{"compound": "Ta₃Nb₃As₃Sb₂P", "space_group": "C2", "system": "-2.25% biaxial strain in the (001) plane", "method": "GGA-PBEsol", "volume [Å³ per atom]": 17.4}
{"compound": "rubidium hydrosulfide", "space_group": "Cmcm", "system": "-2% biaxial strain in the (001) plane", "method": "GGA-PBEsol", "volume [Å³ per atom]": 24.2}
{"compound": "sulfur trioxide", "space_group": "P2₁/c", "system": "+2.25% biaxial strain in the (001) plane", "method": "r²SCAN+D3(BJ)", "volume [Å³ per atom]": 13.4, "expt.": "unstrained SO3 (P21/c): volume 13.78 Å³/atom (diffraction)"}
{"compound": "AgRuAu2", "space_group": "I-4m2", "method": "OFR2", "volume [Å³ per atom]": 16.2}
{"compound": "V2MoMn", "space_group": "F-43m", "method": "GGA-PBEsol", "volume [Å³ per atom]": 12.7}
{"compound": "CaRuNiSi₂", "space_group": "I-4m2", "method": "DFT-LDA", "volume [Å³ per atom]": 15.3}
{"compound": "Hf3S3Se2Te", "space_group": "R3", "method": "DFT-LDA", "volume [Å³ per atom]": 23.1}
{"compound": "D019 Fe3Sn", "space_group": "P63/mmc", "system": "-1.2% biaxial strain in the (0001) plane", "method": "SCAN+rVV10", "volume [Å³ per atom]": 13.6, "expt.": "unstrained Fe3Sn (P63/mmc): volume 13.98 Å³/atom (diffraction)"}
{"compound": "ScGe2SbS5", "space_group": "Cm", "method": "HSE", "volume [Å³ per atom]": 23.7}
{"compound": "CaO2", "space_group": "C2/c", "system": "-3% biaxial strain in the (001) plane", "method": "r²SCAN", "volume [Å³ per atom]": 11.9}
{"compound": "KSnH", "space_group": "Ama2", "system": "-3% biaxial strain in the (001) plane", "method": "GGA-PBEsol", "volume [Å³ per atom]": 25.9}
{"compound": "In₂Ga₃As₂Sb₃", "space_group": "R3m", "system": "-1% biaxial strain in the (10-10) plane", "method": "HSE", "volume [Å³ per atom]": 28.4}
{"compound": "AuAgCl6", "space_group": "R-3", "system": "-1% biaxial strain in the (0001) plane", "method": "N12", "volume [Å³ per atom]": 24.8}
{"compound": "YBiO₂I₂", "space_group": "P4mm", "system": "+1% biaxial strain in the (001) plane", "method": "HSE06+D3(BJ)", "volume [Å³ per atom]": 23.0}
{"compound": "PtNi2Al3", "space_group": "P4/mmm", "method": "r²SCAN", "volume [Å³ per atom]": 12.6}
{"compound": "Mg2CuInSe4", "space_group": "I-42m", "method": "GGA-PBEsol", "volume [Å³ per atom]": 25.1}
{"compound": "CdPbN₂", "space_group": "I-42d", "method": "HSE", "volume [Å³ per atom]": 16.8}
{"compound": "Ba2NbS2Se2", "space_group": "I4/mmm", "method": "GGA-PBEsol", "volume [Å³ per atom]": 26.4}
{"compound": "MoN", "space_group": "P63/mmc", "system": "+2.4% biaxial strain in the (10-10) plane", "method": "HSE", "volume [Å³ per atom]": 10.1, "expt.": "unstrained MoN (P63mc): volume 10.01 Å³/atom (diffraction)"}
{"compound": "dinickel boride", "space_group": "I4/mcm", "system": "at 8 GPa", "method": "HSE", "volume [Å³ per atom]": 8.3, "expt.": "Ni2B (I4/mcm) at ambient pressure: volume 8.82 Å³/atom (diffraction)"}
{"compound": "Cu₂CdSiS₂Te₂", "space_group": "Fmm2", "system": "at 2 GPa", "method": "r²SCAN", "volume [Å³ per atom]": 22.6}
{"compound": "Mg2PdZn", "space_group": "Immm", "method": "r²SCAN", "volume [Å³ per atom]": 16.3}
{"compound": "Ga₅AlP₄As₂", "space_group": "P3m1", "system": "+2% uniaxial strain along [11-20]", "method": "PET-OMat-S (machine-learned potential)", "volume [Å³ per atom]": 22.4}
{"compound": "stannite copper cadmium tin sulfide", "space_group": "I-42m", "method": "r²SCAN", "volume [Å³ per atom]": 21.2}